How well do first-principles methods describe SrH4P2O6 (P-1)?

Volume. Calculations give 11.26 Å³/atom with r2SCAN+rVV10 and 11.25 Å³/atom with HSE06+D3. Measurements give 11.73 Å³/atom (diffraction).